{"formula": "W7Co", "sg": "No. 12", "case": "lattice parameters set to W7Mo values", "xc": "DFT-PBEsol", "magnetization M [μB/atom]": 0.24}
{"formula": "alpha-NiS", "sg": "No. 194", "observed": "NiS (R3m): highest zone-centre phonon 370 cm⁻¹ (Raman)", "xc": "DFT (LDA)", "remark": "without LO-TO splitting", "highest optical phonon frequency at Γ [cm⁻¹]": 309}
{"formula": "NiCdZn2", "sg": "P4/mmm", "xc": "DFT (LDA)", "theoretical bandgap energy [eV]": 0.00}
{"formula": "SrSbP", "sg": "No. 129", "case": "+0.8% biaxial strain parallel to (001)", "xc": "PBE+D3", "cell volume per atom [Å^3/atom]": 29.5}
{"formula": "KBBF (KBe2BO3F2)", "xc": "SevenNet-l3i5 (machine-learned potential)", "enthalpy of formation [eV per atom]": -2.87}
{"formula": "TaMo", "sg": "No. 65", "case": "applied [100]–[010] shear of +2.4%", "xc": "DFT-PBE", "lowest Γ-point phonon frequency excluding acoustic modes (imaginary reported as negative) [cm⁻¹]": 166.6}
{"formula": "CuZnSn2O6", "sg": "No. 146", "xc": "DFT-PBE", "enthalpy of formation [eV per atom]": -1.28}
{"formula": "CaHgF3", "sg": "R3c", "xc": "PET-MAD-S 1.6 (machine-learned potential)", "bulk modulus B [GPa]": 57}
{"formula": "orthorhombic BaTiO3", "observed": "BaTiO3 (tetragonal, P4mm): band gap 3.2 eV", "xc": "DFT-HSE06", "theoretical bandgap energy [eV]": 3.52}
{"formula": "HfTa3Si4", "sg": "No. 25", "xc": "PET-OMat-S (machine-learned potential)", "enthalpy of formation [eV per atom]": -0.30}
{"formula": "WMoTe4", "sg": "P-6m2", "case": "at 4 GPa", "xc": "GW (G0W0 from PBE)", "theoretical bandgap energy [eV]": 0.77}
{"formula": "CaMoO3", "sg": "No. 221", "case": "under 20 GPa pressure", "observed": "CaMoO3 (Pnma) at ambient pressure: volume 11.84 Å³/atom (diffraction)", "xc": "PET-OMAD-S (machine-learned potential)", "cell volume per atom [Å^3/atom]": 11.0}
{"formula": "Cs2CuScI6", "sg": "No. 225", "xc": "DFT-PBE", "mh* (harmonic average over directions) [m₀]": 0.705}
{"formula": "ordered Mg0.75Zn0.25O", "sg": "No. 65", "case": "+2.4% biaxial strain parallel to (001)", "xc": "MACE-MPA-0 (machine-learned potential)", "energy relative to the unstrained structure [meV atom⁻¹]": 11.39, "mean in-plane normal stress in the tension-positive convention [GPa]": 7.543}
{"formula": "Pb2TiHfO6", "sg": "P4/mmm", "xc": "DFT-PBE", "density [g/cc]": 9.091, "avg. NN distance rNN [Å]": 2.171, "lattice parameter a [Å]": 5.734, "unit-cell parameter c [Å]": 4.094, "mean bond length between the Hf site and its 6 nearest neighbours [Å]": 2.074}
{"formula": "Sn2Ge3Pb3", "sg": "No. 156", "xc": "MACE-MPA-0 (machine-learned potential)", "second-order elastic constant C44 [GPa]": 3.90, "isotropic Poisson ratio (VRH)": 0.422, "longitudinal sound velocity vl (polycrystalline) [km s⁻¹]": 2.394, "polycrystalline shear wave velocity [km s⁻¹]": 0.880, "Debye temperature ΘD from the average sound velocity [K]": 92.49}
{"formula": "CuMgAsBr", "case": "isolated sheet", "xc": "PBEsol+SOC", "DOS within ~0.2 eV of EF [states/eV per atom]": 0.232}
{"formula": "NiAl3", "sg": "No. 166", "case": "+0.75% biaxial strain parallel to (0001)", "observed": "unstrained NiAl3 (Pnma): density 4 g/cm³", "xc": "DFT-PBEsol", "lattice parameter a [Å]": 2.837, "unit-cell parameter c [Å]": 24.67, "density [g/cc]": 4.045, "avg. NN distance rNN [Å]": 2.538, "min. Al–1NN distance [Å]": 2.442, "longest Al bond length in the first coordination shell [Å]": 2.837}
{"formula": "PbSn4Te5", "sg": "No. 139", "case": "+3% (100) biaxial strain, out-of-plane dimension fixed", "xc": "DFT-r2SCAN", "avg. NN distance rNN [Å]": 3.220, "min. Te–1NN distance [Å]": 3.203, "longest Te bond length in the first coordination shell [Å]": 3.367}
{"formula": "InGaSe2", "sg": "P4/mmm", "xc": "DFT-PBE", "enthalpy of formation [eV per atom]": -0.39}
{"formula": "CSnO4", "sg": "No. 5", "xc": "SevenNet-0 (machine-learned potential)", "enthalpy of formation [eV per atom]": -1.08}
{"formula": "ScInN2", "sg": "Cm", "case": "-0.75% uniaxial strain along [010]", "xc": "BLYP", "cell volume per atom [Å^3/atom]": 12.8}
{"formula": "CoCuIr4O8", "sg": "No. 216", "xc": "DFT-PBEsol", "theoretical bandgap energy [eV]": 0.00}
{"formula": "In4SbBi3", "sg": "No. 107", "xc": "DFT-PBE", "cell volume per atom [Å^3/atom]": 31.0}